Within rev-vdW-DF2, SnGe<sub>3</sub>Se<sub>3</sub>Te in Pm (uniaxially strained by +1.5% along [010]) is found to have a lattice constant a of 4.399 Å, a lattice constant b of 4.101 Å, a lattice constant c of 11.45 Å, a density of 5.636 g/cm³, a mean distance to the nearest neighbour of 2.640 Å and a shortest distance from Te to its first shell of neighbours of 2.791 Å.
Within DFT-LDA, TiSrO<sub>2</sub>Se in Pmm2 (remark: doubtful) is found to have a lattice constant a of 3.804 Å and a lattice constant c of 4.562 Å.
Within r2SCAN meta-GGA, WLa<sub>2</sub>MgO<sub>6</sub> in R-3 is found to have a lattice constant a of 5.789 Å, a lattice constant c of 12.87 Å, a density of 7.760 g/cm³, a mean distance to the nearest neighbour of 2.105 Å, a shortest distance from Mg to its first shell of neighbours of 2.061 Å and a longest distance from Mg to its first shell of neighbours of 2.061 Å.
Within DFT (PBE), BiCuO<sub>2</sub> in P3m1 (under 16 GPa) is found to have a lattice constant a of 3.754 Å, a lattice constant c of 4.631 Å, a density of 8.948 g/cm³, a longest distance from Cu to its first shell of neighbours of 2.193 Å and a change in volume of -15.60 %.
Within PBE+U, NiLiGe<sub>2</sub>O<sub>6</sub> in C222 is found to have a lattice constant a of 5.568 Å, a lattice constant b of 9.653 Å and a lattice constant c of 5.798 Å.
Within r2SCAN meta-GGA, Au<sub>2</sub>Th in P6/mmm (under 6 GPa) is found to have a lattice constant a of 4.735 Å, a lattice constant c of 3.345 Å, a density of 16.00 g/cm³, a mean distance to the nearest neighbour of 2.891 Å, a shortest distance from Au to its first shell of neighbours of 2.734 Å and a longest distance from Au to its first shell of neighbours of 2.734 Å. In experiments on Au2Th (P6/mmm) at ambient pressure, a = 4.74, c = 3.402 Å (diffraction).
Nb3MoO8 in C222 (-0.75% uniaxial strain along [001]) was studied in DFT (PBEsol), where its lattice constant a equals 5.679 Å, its lattice constant b equals 8.580 Å, its lattice constant c equals 5.622 Å, its density equals 6.094 g/cm³, its mean distance to the nearest neighbour equals 1.982 Å and its shortest distance from O to its first shell of neighbours equals 1.943 Å.
Within DFT (PBEsol), Hf2Zr2TiN5 in Immm (-2% biaxial strain in the (010) plane) is found to have a lattice constant a of 3.098 Å, a lattice constant b of 4.514 Å, a lattice constant c of 15.50 Å, a density of 10.07 g/cm³, a mean distance to the nearest neighbour of 2.173 Å and a shortest distance from Ti to its first shell of neighbours of 2.148 Å.
rocksalt GeSe was studied in DFT (PBEsol), where its lattice constant a equals 5.558 Å, its density equals 5.864 g/cm³ and its mean distance to the nearest neighbour equals 2.779 Å. When GeSe (Fm-3m) is measured, a = 5.73 Å (high-temperature cubic B1). When GeSe (orthorhombic, Pnma) is measured, the density is 5.52 g/cm³.
Within r2SCAN meta-GGA, In8P3As5 in Pm (Pm order with 46% unlike pairs) is found to have a lattice constant a of 7.384 Å, a lattice constant b of 4.266 Å, a lattice constant c of 14.15 Å, a density of 5.245 g/cm³, a mean distance to the nearest neighbour of 2.590 Å and a β of the conventional cell of 100.1 °.
Within DFT (PBEsol), monoclinic HfO2 in P21/c (-3% uniaxial strain along [001]) is found to have a lattice constant a of 5.075 Å, a lattice constant b of 5.206 Å, a lattice constant c of 5.088 Å, a density of 10.53 g/cm³, a mean distance to the nearest neighbour of 2.063 Å and a shortest distance from Hf to its first shell of neighbours of 2.034 Å. Measurements on HfO2 (P21/c) find a = 5.117, b = 5.175, c = 5.291 Å (on the paper's own axes). Measurements on unstrained HfO2 (monoclinic, P21/c) find a density of 10.3 g/cm³ (powder).
Within DFT (PBEsol), ordered In<sub>0.625</sub>Ga<sub>0.375</sub>N in Cmm2 is found to have a lattice constant a of 6.777 Å, a lattice constant b of 6.780 Å, a lattice constant c of 9.636 Å, a density of 6.716 g/cm³ and a mean distance to the nearest neighbour of 2.046 Å.
Within DFT (PBE), B5N2As3 in Imm2 (at 8 GPa) is found to have a lattice constant a of 3.044 Å, a lattice constant b of 15.10 Å, a lattice constant c of 4.329 Å, a density of 5.122 g/cm³, a mean distance to the nearest neighbour of 1.737 Å and a shortest distance from B to its first shell of neighbours of 1.563 Å.
Zn<sub>2</sub>Co<sub>3</sub>O<sub>8</sub> in P6<sub>3</sub>mc ((0001) in-plane biaxial strain of +1%) was studied in r2SCAN meta-GGA, where its lattice constant a equals 5.702 Å, its lattice constant c equals 9.134 Å, its density equals 5.624 g/cm³, its mean distance to the nearest neighbour equals 1.878 Å, its shortest distance from Co to its first shell of neighbours equals 1.821 Å and its longest distance from Co to its first shell of neighbours equals 1.939 Å.
VHfO<sub>4</sub> in I-4m2 was studied in DFT (PBE), where its lattice constant a equals 3.874 Å, its lattice constant c equals 10.06 Å, its density equals 6.451 g/cm³, its mean distance to the nearest neighbour equals 1.969 Å, its shortest distance from O to its first shell of neighbours equals 1.955 Å and its longest distance from O to its first shell of neighbours equals 2.174 Å.
Ba2PbZrO6 in P4/mmm was studied in DFT (PBEsol), where its lattice constant a equals 5.960 Å and its lattice constant c equals 4.237 Å.
Within DFT (PBEsol), CrZrHfN<sub>3</sub> in P3m1 (uniaxially strained by +0.75% along [1-100]) is found to have a lattice constant a of 3.167 Å, a lattice constant c of 7.288 Å, a density of 9.583 g/cm³, a mean distance to the nearest neighbour of 2.156 Å, a shortest distance from Hf to its first shell of neighbours of 2.189 Å and a longest distance from Hf to its first shell of neighbours of 2.242 Å.
Si<sub>6</sub>C<sub>5</sub>Ge in P3m1 (under 4.5 GPa) was studied in DFT (PBEsol), where its lattice constant a equals 3.032 Å, its lattice constant c equals 17.38 Å, its density equals 3.613 g/cm³ and its mean distance to the nearest neighbour equals 1.916 Å.
Within r2SCAN meta-GGA, CrWO<sub>6</sub> in P4/mmm is found to have a lattice constant a of 5.231 Å, a lattice constant c of 3.743 Å, a density of 5.381 g/cm³, a mean distance to the nearest neighbour of 1.828 Å, a shortest distance from W to its first shell of neighbours of 1.871 Å and a longest distance from W to its first shell of neighbours of 1.897 Å.
Within DFT (PBEsol), Fe2PtNi in Pmmm (+2.4% uniaxial strain along [010]) is found to have a lattice constant a of 2.592 Å, a lattice constant b of 3.704 Å, a lattice constant c of 5.105 Å, a density of 12.38 g/cm³, a mean distance to the nearest neighbour of 2.480 Å and a shortest distance from Pt to its first shell of neighbours of 2.553 Å.
RuCdP<sub>2</sub> in R3m was studied in r2SCAN meta-GGA, where its lattice constant a equals 3.826 Å, its lattice constant c equals 19.65 Å, its density equals 5.508 g/cm³ and its mean distance to the nearest neighbour equals 2.309 Å.
Within DFT (PBEsol), MgCaLi<sub>4</sub>Si<sub>2</sub> in R3m ((0001) in-plane biaxial strain of -2%) is found to have a lattice constant a of 4.399 Å, a lattice constant c of 25.93 Å, a density of 1.701 g/cm³, a mean distance to the nearest neighbour of 2.616 Å, a shortest distance from Ca to its first shell of neighbours of 2.852 Å and a longest distance from Ca to its first shell of neighbours of 3.353 Å.
TiZr<sub>2</sub>HfSi<sub>8</sub> in Cm was studied in r2SCAN meta-GGA, where its lattice constant a equals 14.48 Å, its lattice constant b equals 3.642 Å, its lattice constant c equals 7.278 Å, its density equals 5.483 g/cm³, its mean distance to the nearest neighbour equals 2.537 Å and its β of the conventional cell equals 90.02 °.
Within DFT (PBEsol), GeSiO4 in P63mc (at 10 GPa) is found to have a lattice constant a of 5.359 Å, a lattice constant c of 8.744 Å, a density of 2.515 g/cm³, a mean distance to the nearest neighbour of 1.603 Å, a shortest distance from Ge to its first shell of neighbours of 1.696 Å and a longest distance from Ge to its first shell of neighbours of 1.696 Å.
ordered Ga<sub>0.5</sub>Al<sub>0.5</sub>Sb in P-4m2 (under 4 GPa) was studied in DFT (PBE), where its lattice constant a equals 4.301 Å, its lattice constant c equals 6.066 Å, its density equals 5.035 g/cm³, its mean distance to the nearest neighbour equals 2.630 Å, its shortest distance from Ga to its first shell of neighbours equals 2.629 Å and its longest distance from Ga to its first shell of neighbours equals 2.629 Å.
AlGaLi<sub>2</sub>O<sub>4</sub> in C222<sub>1</sub> ((001) in-plane biaxial strain of +1%) was studied in DFT (PBE), where its lattice constant a equals 7.532 Å, its lattice constant b equals 7.603 Å, its lattice constant c equals 6.313 Å, its density equals 3.208 g/cm³, its mean distance to the nearest neighbour equals 1.837 Å and its shortest distance from Li to its first shell of neighbours equals 1.956 Å.
Hf<sub>3</sub>CN<sub>2</sub> in P6<sub>3</sub>22 ((0001) in-plane biaxial strain of +2.4%) was studied in r2SCAN meta-GGA, where its lattice constant a equals 5.612 Å, its lattice constant c equals 5.417 Å, its density equals 12.93 g/cm³, its mean distance to the nearest neighbour equals 2.309 Å, its shortest distance from C to its first shell of neighbours equals 2.308 Å and its longest distance from C to its first shell of neighbours equals 2.308 Å.
Within DFT (PBEsol), Pt<sub>2</sub>Fe<sub>3</sub>Re<sub>3</sub> in Amm2 (uniaxially strained by -4.5% along [001]) is found to have a lattice constant a of 4.263 Å, a lattice constant b of 5.506 Å, a lattice constant c of 8.828 Å, a density of 17.89 g/cm³, a mean distance to the nearest neighbour of 2.502 Å and a shortest distance from Pt to its first shell of neighbours of 2.535 Å.
Within DFT (PBEsol), GaPdCo<sub>6</sub>N<sub>2</sub> in P4/mmm is found to have a lattice constant a of 3.711 Å, a lattice constant c of 7.441 Å, a density of 9.038 g/cm³, a mean distance to the nearest neighbour of 2.001 Å, a shortest distance from Ga to its first shell of neighbours of 2.563 Å and a longest distance from Ga to its first shell of neighbours of 2.624 Å.
Within DFT (PBEsol), TiHfCSi in Pmn2<sub>1</sub> ((001) in-plane biaxial strain of +1.2%) is found to have a lattice constant a of 3.076 Å, a lattice constant b of 7.038 Å, a lattice constant c of 5.086 Å, a density of 8.036 g/cm³, a mean distance to the nearest neighbour of 2.237 Å and a shortest distance from Ti to its first shell of neighbours of 2.118 Å.
Al<sub>2</sub>BiLuO<sub>6</sub> in P4/mmm (under 2.5 GPa) was studied in DFT (PBE), where its lattice constant a equals 5.267 Å, its lattice constant c equals 3.713 Å, its density equals 8.607 g/cm³ and its mean distance to the nearest neighbour equals 2.010 Å.
MgZn3O4 in P3m1 (-1.5% biaxial strain in the (0001) plane) was studied in DFT (PBE), where its lattice constant a equals 3.243 Å, its lattice constant c equals 21.34 Å, its density equals 4.861 g/cm³, its mean distance to the nearest neighbour equals 1.987 Å, its shortest distance from O to its first shell of neighbours equals 1.970 Å and its longest distance from O to its first shell of neighbours equals 2.006 Å.